With r²SCAN+rVV10, we obtain for MoSn2S6 (P-31m) a theoretical E_gap of 0.00 eV.

With DFT-PBEsol, we obtain for OsTa5 (No. 123) a theoretical E_gap of 0.00 eV.

Calculations on Ti2ZnMg3Si2O12 (No. 1) (on the lattice of Mg3ZnGe2Si2O12) with LAK yield a theoretical E_gap of 3.81 eV.

Calculations on TiHf4Se8Te2 (No. 156) with v2-sregTM yield a theoretical E_gap of 0.00 eV.

With DFT-PBEsol, we obtain for MnOs6Ga (P-6m2) a theoretical E_gap of 0.00 eV.

Calculations on MoW3S8 (No. 44) with hybrid DFT (HSE06) yield a theoretical E_gap of 1.47 eV. In the lab, Mo0.25W0.75S2 (alloy, P63/mmc) shows an optical gap of 1.9 eV (1 layer, reflectance contrast at room temperature).

With HISS, we obtain for SnCdO2 (No. 25) a theoretical E_gap of 1.50 eV.

Calculations on RhCo3 (Imm2) with DFT-PBEsol yield a theoretical E_gap of 0.00 eV.

Calculations on rhodochrosite (MnCO3) (No. 167) with hybrid DFT (HSE06) yield a theoretical E_gap of 5.32 eV.

With DFT (r2SCAN), we obtain for Au2BaGe (No. 194) a theoretical E_gap of 0.00 eV.

With PBEsol+DMFT, we obtain for FeCaSrBaO6 (No. 131) a theoretical E_gap of 0.00 eV.

With SCAN0, we obtain for C2HCl5 (No. 62) (+1.6% uniaxial strain along [001]) a theoretical E_gap of 7.19 eV.

With hybrid DFT (HSE06), we obtain for Cu3LiNa2Ge6 (No. 155) a theoretical E_gap of 0.00 eV.

Calculations on C16H4F6P2Te2 (No. 2) with r²SCAN+D3(BJ) yield a theoretical E_gap of 1.22 eV.

Calculations on ReCaSb2 (No. 129) with HSEsol yield a theoretical E_gap of 0.00 eV.

With DFT-PBEsol, we obtain for GaAl (No. 166) (-1.5% biaxial strain in the (0001) plane) a theoretical E_gap of 0.00 eV.